Computed values

With r2SCAN meta-GGA, we obtain for Sc2HfCu4Si4 (Immm) a shear modulus of 93.5 GPa, a Young's modulus of 230 GPa, a Poisson ratio of 0.23, a density of 6.52 g/cm³, a hydrostatic bulk modulus of 141 GPa and a universal anisotropy index of 0.11.
With r2SCAN meta-GGA, we obtain for Sc6CuZn5 (Cmmm) (remark: metallic, and in good metals electrons carry most of the heat) a bulk over shear modulus of 1.73, a longitudinal sound speed of 5.46 km/s, a transverse sound speed of 3.12 km/s, a mean sound speed of 3.46 km/s, a Debye temperature of 392 K and a minimum lattice thermal conductivity of 0.94 W/(m K).
With r2SCAN meta-GGA, we obtain for Ba2Pt4Ga3Al (P-4m2) an absorption of a small sphere in water (400 to 700 nm) of 27 μm²/μm³ and an absorption of a small sphere in water (700 to 1350 nm) of 5.5 μm²/μm³.
With HSE06 hybrid DFT, we obtain for Mg3Pd7P2 (Cmmm) a computed band gap of 0.0 eV.
With r2SCAN meta-GGA, we obtain for Y2PtAu (P2_1/m) a width of hyperbolic range of 0.00 eV and a mean interband ε2 from 800 to 2500 nm of 37.
With r2SCAN meta-GGA, we obtain for Ca2NiIr3Ga4 (P-4m2) a mean Bader charge (Ca) of 1.44 e, a mean Bader charge (Ni) of -0.24 e, a mean Bader charge (Ir) of -1.41 e and a mean Bader charge (Ga) of 0.39 e.
With r2SCAN meta-GGA, we obtain for Ba6Au5Sn (Immm) an interband ε2 (0.5 eV) of 38, an interband ε2 (0.75 eV) of 37, an interband ε2 (1 eV) of 34, an interband ε2 (1.25 eV) of 17, an interband ε2 (1.5 eV) of 13 and an interband ε2 (2 eV) of 6.6.
In experiments on NaCu2O2 (Pnma), the ordered moment is 0.64 μB (isostructural to LiCu2O2, for Cu, quoted from earlier work). Calculations on NaCu2O2 (Pnma) with r2SCAN+U yield a largest spin moment within a sphere of 0.64 μB and a best other order less best altermagnet of -1.1 meV per magnetic atom.
Calculations on Bi4Mg(P2O7)4 (P1) with r2SCAN meta-GGA yield a formation energy of -2.1 eV/atom.
With r2SCAN meta-GGA, we obtain for Sc2Co2Si (C2/c) a states at the Fermi level per eV per atom of its element (Sc 3d) of 0.48, a states at the Fermi level per eV per atom of its element (Co 3d) of 0.35 and a states at the Fermi level per eV per atom of its element (Si 3p) of 0.20.
With r2SCAN meta-GGA, we obtain for Cm4Zr3TiO14 (R-3m) an effective density of valence states at 300 K of 8.7e+19 per cm³, a distance to the next valence band of its spin of 0.11 eV and a distance to the valence top of the other spin of 0.10 eV.
Calculations on Sc2TiPt9 (P4/mmm) with r2SCAN meta-GGA yield an interband ε2 (3 eV) of 30 and an interband ε2 (5 eV) of 8.3.
Calculations on Pt5GaSi (P4/mmm) with r2SCAN meta-GGA yield an elastic constant (C11) of 320 GPa, an elastic constant (C12) of 219 GPa, an elastic constant (C13) of 173 GPa, an elastic constant (C33) of 327 GPa, an elastic constant (C44) of 86.0 GPa and an elastic constant (C66) of 125 GPa.
Calculations on NaMnS2 (Pmn21) with r2SCAN meta-GGA yield a computed band gap of 0.6 eV.
Calculations on NbV2C2 (R-3m) with r2SCAN meta-GGA yield a quadrupole coupling size (V) of 1.35 MHz, a highest NQR line (V) of 0.289 MHz, a field gradient Vzz (C) of 0.26 ×10²¹ V/m² and a field gradient's asymmetry (C) of 0.00.
Calculations on BaPd2Al (R-3m) with r2SCAN meta-GGA yield an interband ε2 (0.5 eV) of 63, an interband ε2 (0.75 eV) of 44, an interband ε2 (1 eV) of 22, an interband ε2 (1.25 eV) of 15, an interband ε2 (1.5 eV) of 11 and an interband ε2 (2 eV) of 8.0.